Simulation summary

In3AlAs4 (Cm), -1% uniaxial strain along [100] by GGA-PBE -> average volume per atom 27.7 Å³/atom
Ta2O5 (Cmmm), +1.6% uniaxial strain along [010] by PW91 -> average volume per atom 14.1 Å³/atom [expt.: unstrained Ta2O5 (Pmmm): volume 12.73 Å³/atom (diffraction)]
Zr3TiN4 (R-3m, no. 166), biaxially strained by -3% in the (0001) plane by LAK -> average volume per atom 11.3 Å³/atom
NaLiAl2O4 (C222_1, no. 20) by optB88-vdW -> average volume per atom 11.9 Å³/atom